{"formula": "Co₂GeS₂Se", "sg": "P2₁, No. 4", "xc": "PET-OMat-S (machine-learned potential)", "volume per atom [Å^3/atom]": 14.7}
{"formula": "rhombohedral iron(III) fluoride", "sg": "R3̄c, No. 167", "experiment": "volume = 12.98 Å³/atom (diffraction)", "xc": "SevenNet-0 (machine-learned potential)", "remark": "not the ground state", "volume per atom [Å^3/atom]": 14.1}
{"formula": "silver", "case": "-3% uniaxial strain along [110]", "experiment": "unstrained Ag (Fm-3m): volume = 16.87 Å³/atom (diffraction)", "xc": "MACE-MPA-0 (machine-learned potential)", "volume per atom [Å^3/atom]": 17.8}
{"formula": "MnAs", "sg": "F-43m", "experiment": "MnAs (Pnma): volume = 16.73 Å³/atom (diffraction)", "xc": "PET-OMat-S (machine-learned potential)", "volume per atom [Å^3/atom]": 22.9}